DFT results

PBEsol run on Ti2Ta (P6/mmm) finished: PBEsol (∂P/∂T)_V at 300 K = 3.61 MPa/K
PBE run on Cs3Ag3Sb2 (R-3m) finished: atomic volume = 39.1 Å3/atom
r²SCAN run on GdNiB4 (Cmmm) finished: E_form = -0.52 eV atom⁻¹
r²SCAN+rVV10 run on Ta4CoSi (P4/mcc) finished: flat-surface absorptance averaged over the solar spectrum = 43 %, plasmonic quality factor −ε_1/ε_2 at 633 nm = 0.00, optical reflectance for 633 nm light = 54 %
r²SCAN run on Na2PdCl4 (P4/mmm) finished: magnetic moment per atom = 0.00 μB per atom
r²SCAN+rVV10 run on NaSrP (P63/mmc) finished: D_calc = 3.16 g cm⁻³, E_coh = 3.12 eV atom⁻¹
the Bethe-Salpeter equation (on r²SCAN's bands) run on alpha-HgCrO4 finished: BSE binding energy of the lowest singlet exciton = 0.503 eV, first bright exciton energy above S_1 = 251 meV, energy of the first non-dark singlet exciton relative to the lowest singlet = 0.000 meV, total oscillator strength of the lowest bright exciton = 0.27 per nm³, f_osc (first bright exciton, optimal polarization) = 0.8 per nm³, singlet–triplet energy gap ΔE_ST = 216.8 meV
r²SCAN run on SrNiP (P63/mmc) finished: current spin polarization (I_maj − I_min)/(I_maj + I_min) = 0.0 %
r²SCAN run on KLaMo2O6 (Fm-3m) finished: E_form = -2.50 eV atom⁻¹
HSE06 run on KAgBi2S4 (Cmc21) finished: theoretical E_g (direct) = 1.66 eV
HSE06 run on InTe (C2/m) finished: theoretical VBM–CBM gap = 1.37 eV; vs measured: InTe (tetragonal TlSe-type, I4/mcm): band gap 0.4 eV (77 K, scanning tunnelling spectroscopy)
r²SCAN run on Sr3CdZn5O9 (Cc) finished: E_form = -2.01 eV atom⁻¹
r²SCAN run on Y5Ru2Ge (I4/mcm) finished: D_calc = 6.14 g cm⁻³, E_coh = 5.12 eV atom⁻¹, DOS at the Fermi level = 0.804 per eV per atom
HSE06 run on AlPS4 (P222) finished: theoretical E_g (direct) = 3.72 eV
r²SCAN run on Mg2PbP2 (P-3m1) finished: ε_inf = 12.94
r²SCAN run on BaNi2Ge2 (I4/mmm) finished: D_calc = 6.54 g cm⁻³, energy above the convex hull of competing phases = 32 meV/atom, E_coh = 4.31 eV atom⁻¹, DOS at the Fermi level = 0.52 per eV per atom
r²SCAN+rVV10 run on Cd4GeI4 (I-4) finished: D_calc = 5.06 g cm⁻³, energy above the convex hull of competing phases = 103 meV/atom, E_coh = 2.06 eV atom⁻¹
r²SCAN run on α-AlO(OH) finished: E_form = -2.51 eV atom⁻¹; vs measured: formation enthalpy -2.591 eV/atom (α, orthorhombic, 298.15 K)
HSE06 run on NaAcS2 (P3m1) finished: theoretical E_g (direct) = 3.78 eV
r²SCAN run on K2Mg(TeO3)2 (R-3m) finished: magnetic moment per atom = 0.00 μB per atom
PBEsol run on Na5PS4Br2 (Amm2) finished: atomic volume = 24.9 Å3/atom
the Bethe-Salpeter equation (on r²SCAN's bands) run on PbV2O6 (C2/m) finished: BSE binding energy of the lowest singlet exciton = 0.277 eV, first bright exciton energy above S_1 = 0.000 meV, total oscillator strength of the lowest bright exciton = 0.17 per nm³, f_osc (first bright exciton, optimal polarization) = 0.5 per nm³
r²SCAN+U run on NiInO3 (R3) finished: atomic volume = 10.6 Å3/atom
PBE run on KLi2As (Pmmn) finished: E_form = -0.60 eV atom⁻¹